crystal, space group, system, method, remark, calculated E_g (direct) [eV], measured
GeSi₂O₆, "C2, No. 5", uniaxially strained by +0.8% along [100], LDA, -, 5.335, -
lithium carbide LiC, "I4₁/acd, No. 142", -, HSE06@PBE, -, 4.544, -
tantalum niobium oxide TaNbO₅, "P2/m, No. 10", "(001) biaxial strain, ε = +1.2%", GLLB-SC, -, 4.996, -
rock-salt LiBr, -, at a pressure of 1.5 GPa, r2SCAN, -, 6.231, "LiBr (rock salt, Fm-3m) at ambient pressure: band gap 7.6 eV (mostly low-temperature values)"
ordered Ge₀.₃₇₅Si₀.₆₂₅, "Cm, No. 8", +1.5% axial strain along [100] at fixed cross-section, PBE0@PBE, -, 1.986, -
Sn3SiC4, P-43m, "+1.6% biaxial strain in the (001) plane, other dimensions held", HSE06@PBE, -, 2.318, -
YScAlInN4, Cm, +2.4% uniaxial strain along [001], RPBE, -, 1.701, -
MgZnS2, Cm, +2.4% biaxial strain in the (001) plane, HSE06@PBE, -, 3.639, -
tin oxide SnO₂, "P6₂22, No. 180", at a pressure of 6 GPa, r2SCAN, -, 2.385, SnO2 (P42/mnm): band gap 3.5 eV (n-type electrode)
Mg₃F₂Br₄, "I4/mmm, No. 139", "(001) biaxial strain, ε = -1.2%", HSE06@PBE, -, 4.584, -
W4Se7Te, P3m1, +2% biaxial strain in the (0001) plane, PBE0@PBE, -, 2.161, -
2H-SnS₂, "P3̄m1, No. 164", -, GW (G0W0@LDA), -, 2.587, "smallest direct gap 2.88 eV (CdI2 type (C6), direct transition, optical absorption)"
Mg4CdS5, I-4m2, -, vdW-DF-C09, -, 2.738, -
AuGaGeSe₄, "I4̄, No. 82", -, HSE06@PBE, -, 1.247, -
ordered Hf₀.₅Zr₀.₅O₂, "P4̄m2, No. 115", uniaxially strained by +1% along [110], SCAN, -, 4.776, -
Hf2S3Se, P3m1, -, GW (G0W0@LDA), -, 2.148, -
cadmium zinc sulfide Cd₂ZnS₃, "C2, No. 5", "(001) biaxial strain, ε = +2%", HSE06@PBE, -, 2.212, -
Ca2SnGeF8, P4mm, at 1 GPa, HSE06, -, 4.719, -
aluminum oxide Al₂O₃, "R3̄, No. 148", uniaxially strained by +1% along [0001], GW (G0W0@PBE), -, 8.572, "unstrained Al2O3 (α (sapphire), R-3c): band gap 8.8 eV"
ordered Mg₀.₂₅Zn₀.₇₅O, "P3m1, No. 156", "(0001) biaxial strain, ε = +2.4%", PBE0@PBE, -, 3.665, "Mg0.25Zn0.75O (alloy, wurtzite, P63mc): band gap 3.8 eV (film, 300 K, optical absorption)"
sodium lithium oxide NaLiO, "P6₃/mmc, No. 194", -, PBE0@PBE, -, 5.114, -
ScNbO4, P-4m2, at 9 GPa, PBEsol, -, 2.244, "ScNbO4 (monoclinic wolframite-type, P2/c) at ambient pressure: band gap 4.8 eV (powder, UV-vis diffuse reflectance)"
yttrium aluminum nitride Y₅Al₃N₈, "C2/m, No. 12", -, PBEsol, doubtful: this method may have relaxed the cell to another structure than the given one, 0.461, -
PbCdSe2, Cm, on the lattice of PbZnSe2, HSE06@PBE, -, 1.597, -
ordered AlP₀.₂₅As₀.₅Sb₀.₂₅, "Pm, No. 6", uniaxially strained by +0.8% along [001], HSE06, -, 1.427, -
rock-salt ZnO, -, -, PBE0, -, 4.864, "ZnO (wurtzite, P63mc): band gap 3.2 eV"
wurtzite CdS, "P6₃mc, No. 186", -, PBE0@PBE, -, 2.826, band gap 2.42 eV (bulk)
FeSi-type RuGe, -, "(001) biaxial strain, ε = -1.5%", PBE, doubtful: the gap is so narrow that the bands may be crossed or inverted, 0.214, "unstrained RuGe (B20 cubic, P213): band gap 0.15 eV (ceramic, electrical resistivity)"
antiperovskite Na₃OI, -, "(001) in-plane biaxial strain of +2.4%, no out-of-plane cell relaxation", HSE06@PBE, -, 3.282, -
ordered Hf₀.₅Ti₀.₅O₂, "R3̄m, No. 166", -, GW (G0W0@PBE), -, 3.240, -
yttrium tantalum oxide YTaO₄, "P4̄m2, No. 115", -, AM05, -, 2.803, YTaO4 (C2/c): band gap 5.0 eV (transmittance)
ordered AgTa₀.₅Nb₀.₅O₃, "R3, No. 146", "(0001) biaxial strain, ε = +1.5%", PBE, -, 2.105, -